Calculated properties

At the r²SCAN level, the (11-20) surface of SnGaBaH [#156] (11.3 Å thick film) shows a computed minimum vertical band gap of 0.802 eV.
According to PBEsol, the (110) surface of InTl4Br5 [#87] (22.0 Å thick film) has a computed minimum vertical band gap of 1.655 eV.
At the HISS level, the (10-10) surface of AlSiO3 [P-31m] (16.4 Å film) shows a computed minimum vertical band gap of 5.933 eV.
According to HSE06, the (010) surface of AuKSe [#63] (12.2 Å thick film) has a computed minimum vertical band gap of 2.796 eV.
According to GW (G0W0@PBEsol), GeBi2S2Te2 [R3m] has a computed minimum vertical band gap of 1.016 eV.
According to HSE12s, PbHfO3 (lead hafnate) [#148] has a computed minimum vertical band gap of 4.817 eV. Experimentally, PbHfO3 (perovskite, Pbam) has a band gap of 3.4 eV (optical measurement).
According to HSE06, the (110) surface of CaAg2TeSe4 [Imma] (8.5 Å film) has a computed minimum vertical band gap of 0.757 eV.
According to HSE06, the (100) surface of Al5PSb4 [#82] (14.2 Å thick film) has a computed minimum vertical band gap of 0.747 eV.